Simulation summary

We ran PET-OMAD-S+D3(BJ) (machine-learned potential) on Ca2Sr2AsPBr2 (I4/mmm) and found that its E_form is -1.64 eV per atom.

We ran LDA on Mg3As2P4 (P-43m) and found that its electronic DOS in a window of about ±0.4 eV centered on the Fermi energy is 0.278 states/eV per atom.

We ran PET-MAD-S 1.6+D3(BJ) (machine-learned potential) on an isolated sheet of Sb2SSeTe (R3m) (1 layer) and found that its cleavage energy is 0.36 J/m^2.

When the neutral magnesium self-interstitial in ordered Mg0.5Zn0.5O (Cmmm) (32-atom cell) is calculated with PBE, the calculated max. energy gap near E_F is 1.154 eV and the calculated HOMO-LUMO energy gap ΔE_HL is 1.154 eV. Measurements on Mg0.5Zn0.5O (alloy, P63mc) find a band gap of 4.5 eV (film).

We ran rev-vdW-DF2 on ScGeSbTe4 (R3m) and found that its E_form is -0.32 eV per atom.

When a (11-20)-oriented surface of SnGe4C (P3m1) (3.9 Å film) is calculated with PW91, the WF is 4.50 eV.

We ran PBE+D4 on the (110) surface of alpha-CsCl (Pm-3m) (14.1 Å film) and found that its E_vac − E_VBM is 5.39 eV. Experimentally, CsCl (Pm-3m) has an ionisation energy of 7.71 eV (photoelectric threshold).

We ran PBE on a (10-11)-oriented surface of Ti3O2 (R-3c) (4.2 Å film) and found that its electronic DOS in a window of about ±0.2 eV centered on the Fermi energy is 0.739 states/eV per atom.

When an isolated sheet of TiZrSeS2O3 is calculated with LDA, the E_vac − E_VBM is 5.21 eV.

When zinc at the sodium position (11-fold site) in hexagonal Na3Sb (P6_3/mmc) (1 in 18) is calculated with PET-OMat-S+D3(BJ) (machine-learned potential), the ΔE_sub is 1.17 eV.

We ran HSE06@PBE on a neutral missing tellurium atom (next to 2 Bi and 1 In) in a sheet of InBi2SbTe6 (20-atom cell) (remark: doubtful) and found that its E_vac − E_VBM is 5.06 eV.

We ran PBEsol on PdPt3Ge2Si2 (Pm) and found that its electronic DOS in a window of about ±0.4 eV centered on the Fermi energy is 0.260 states/eV per atom.

When Ni2Pt2CoFe5 (Pmm2) is calculated with PBEsol, the electronic DOS in a window of about ±0.4 eV centered on the Fermi energy is 0.932 states/eV per atom, the spin polarization near E_F is -36.67 % and the largest atomic spin magnetic moment is 2.792 μB.

We ran r2SCAN on a neutral missing zinc atom in C15 Zn2Hf (Fd-3m) (24-atom cell) and found that its average outward displacement of the defect's nearest neighbors is -0.059 angstrom and its maximum host-atom displacement Δr_max is 0.062 angstrom.

When MoWNbC3 (Amm2) is calculated with PET-OMat-S (machine-learned potential), the bulk modulus B is 330 GPa.

When Ga9In2YN12 (P1) is calculated with PBE, the calculated max. energy gap near E_F is 1.185 eV and the calculated HOMO-LUMO energy gap ΔE_HL is 1.185 eV.